DFT results

- Au3Ni (P6_3/mmc): DFT (r2SCAN) enthalpy of formation 0.1 eV atom⁻¹
- CdMg4O6Zn (C2/m): hybrid DFT (HSE06) enthalpy of formation -2.2 eV atom⁻¹
- disilicon dinitride oxide (Cc): DFT (LDA) (remark: doubtful: it includes the strain energy of another functional's geometry) enthalpy of formation -1.9 eV atom⁻¹; vs expt.: Si2N2O (Cmc21): formation enthalpy = -888 kJ/mol (powder, 298.15 K, Knudsen-cell mass spectrometry)
- Ag2Cd2I5Cl (Cm): DFT-PBEsol enthalpy of formation -0.6 eV atom⁻¹
- Cd2SrBr6 (P-62m): DFT (r2SCAN) enthalpy of formation -1.4 eV atom⁻¹
- BaBi2Cu2 (P4/nmm): AM05 enthalpy of formation -0.3 eV atom⁻¹
- B2La2N2NiRh (P-4m2): DFT (LDA) enthalpy of formation -1.2 eV atom⁻¹
- MgCd2HgSSe3 (Pm): DFT-PBEsol enthalpy of formation -0.6 eV atom⁻¹
- NaAgBr2 (R-3m): PET-OMat-S (machine-learned potential) enthalpy of formation -1.1 eV atom⁻¹
- Al2LiSc3 (P4/mmm): r2SCAN+rVV10 enthalpy of formation -0.3 eV atom⁻¹
- Be2Zn3SSe4 (R3m): SevenNet-0 (machine-learned potential) enthalpy of formation -0.7 eV atom⁻¹
- LiNaS (F-43m): DFT (r2SCAN) enthalpy of formation -1.3 eV atom⁻¹